Simulation summary

Compound & Space group & Case & Method & Remark & Theoretical band gap [eV] & experiment \\
\hline
Ag$_5$PtNi$_3$ & Imm2, orthorhombic & no spin & DFT (PBEsol) & - & 0.0 & - \\
AgCrP2S6 & P2/c & +2.4% uniaxial strain along [001] & HSE06 hybrid DFT & not the ground state; doubtful: the step to a band edge, which was taken from another method's bands, may not hold here & 2.0 & unstrained AgCrP2S6 (P2/c): optical gap = 1.32 eV (300 K, absorption onset from transmission and reflection) \\
SnAgPd$_2$ & P4/mmm, tetragonal & on the lattice of Pd2CuSn & HSE06 hybrid DFT & - & 0.0 & - \\
Zn$_2$PbSrO$_2$S$_2$ & P3m1, trigonal & -2.4% uniaxial strain along [11-20] & HSE06 hybrid DFT & - & 3.3 & - \\
Sc5SeS4 & R-3m & - & HSE06 hybrid DFT & - & 0.0 & - \\
Sn$_2$BaTe$_3$ & P$\bar{3}$m1, trigonal & P-3m1 order with 33% unlike pairs & r²SCAN0 & - & 1.9 & - \\
PbCs$_2$F$_2$Br$_4$ & I4/mmm, tetragonal & on the lattice of Cs2PbF2Cl4 & HSE06 hybrid DFT & - & 1.8 & - \\
BiCuCa & P4/nmm, tetragonal & - & HSE06 hybrid DFT & - & 0.0 & - \\
MoNbSe$_4$ & Pmmn, orthorhombic & - & HSE12 & - & 0.0 & - \\
Ni$_2$WTiSi$_2$ & P2$_1$/m, monoclinic & at 10 GPa & LAK & - & 0.0 & - \\
Al7As4Sb3 & R3 & +0.8% uniaxial strain along [0001] & r2SCAN meta-GGA & - & 1.6 & Al7As4Sb3 (alloy, F-43m): band gap = 1.64 eV (film, photocurrent spectrum) \\
CIN & R3m & at 2 GPa & HSE06+D3 & - & 5.4 & - \\
SrHOCl & P6$_3$mc, hexagonal & +0.75% biaxial strain in the (11-20) plane & r2SCAN meta-GGA & - & 5.7 & - \\
PdBi$_2$BaO$_5$ & P4/mbm, tetragonal & - & rSCAN & - & 1.6 & - \\
H4Pb2CuO4I2 & P4mm & - & HSE06 hybrid DFT & - & 2.6 & - \\
Ga4Al2As3Sb3 & P3m1 & - & r2SCAN meta-GGA & - & 0.0 & - \\
CrNaS$_2$ & P$\bar{3}$m1, trigonal & on the lattice of NaRhS2 & WC & - & 1.0 & - \\
C$_3$H$_2$F$_6$O$_4$S$_2$ & P2$_1$, monoclinic & at 1 GPa & rVV10 & - & 5.3 & - \\
ZnBaO$_2$ & P3$_1$21, trigonal & -0.8% biaxial strain in the (10-10) plane & mBJ & - & 4.2 & - \\
Ba3MoN3 & Cmcm & - & GAM & - & 0.0 & - \\
FeCsSb & P4/nmm, tetragonal & at 8 GPa & DFT (PBEsol) & - & 0.0 & - \\
epsilon-Ag3Sn & Pmmn & +1.5% shear strain between [010] and [001] & HSE06 hybrid DFT & - & 0.0 & unstrained Ag3Sn (Pmmn): band gap = 0 eV (a metal, no gap) \\
SnNiAu$_2$ & R3m, rhombohedral & +5.4% shear strain between [1-100] and [0001] & HSE06 hybrid DFT & - & 0.0 & - \\
SnLu$_2$Se & R$\bar{3}$m, rhombohedral & - & HISS & - & 0.0 & - \\
ZnPbTi4N2 & P-6m2 & - & DFT (PBEsol) & - & 0.0 & - \\
MgGaInO$_4$ & R3m, rhombohedral & - & r2SCAN meta-GGA & - & 2.8 & - \\
CdTiVO4 & Cm & - & EV93 & - & 0.0 & - \\
NaAgGa2Te4 & I-42m & - & r2SCAN meta-GGA & - & 0.5 & - \\
SnSi$_2$ & Pmna, orthorhombic & +2% uniaxial strain along [010] & HSE06 hybrid DFT & - & 0.0 & - \\
AlIn$_3$As$_4$ & R$\bar{3}$m, rhombohedral & on the lattice of In3AlP4 & HSE06 hybrid DFT & - & 0.0 & - \\
Sn$_2$NbS$_6$ & R$\bar{3}$, rhombohedral & - & r2SCAN meta-GGA & - & 0.0 & - \\
HgSn$_2$Pb$_3$S$_6$ & C2/m, monoclinic & - & HSE06 hybrid DFT & - & 0.7 & - \\